| Compound | Space group | Case | Theory | Remark | Result | experimental value |
|---|---|---|---|---|---|---|
| LiCl | F-43m | Pb substituting for Li, 1 in 27 | r2SCAN | - | substitution energy 4.90 eV | - |
| As7Ga6In | R3 | C(As) center (site 2 of 3), 1 in every 14 substituted | r2SCAN | - | substitution energy 2.74 eV | - |
| AuBi2Y | C2/m | - | HSE06 | - | density of states within about 0.4 eV of the Fermi level 0.314 states/eV per atom | - |
| LaP2 | Cc | - | r2SCAN | - | lattice constant a 12.60 Å; lattice constant b 14.03 Å; lattice constant c 8.881 Å; β of the conventional cell 134.6 ° | a = 12.505, b = 13.942, c = 8.883 Å (on the paper's own axes) |
| Hg2ORb4 | C2/m | - | HSE06 | doubtful: it includes the strain energy of another functional's geometry | energy of formation -0.46 eV per atom | - |
| La3PdZn | - | film, in (110) orientation,, roughly 10 angstroms thick, using the ordered phase's crystallographic axes, outermost lanthanum atoms replaced by neodymium | PBEsol | - | work function 2.93 eV | - |
| BiCuSe3Sr (010) | P21/m | 8.2-Å-thick slab | r2SCAN | - | ionization potential 4.61 eV | - |
| Al2Ir3Nb | P4/mmm | - | GAM | - | theoretical band gap 0.00 eV | - |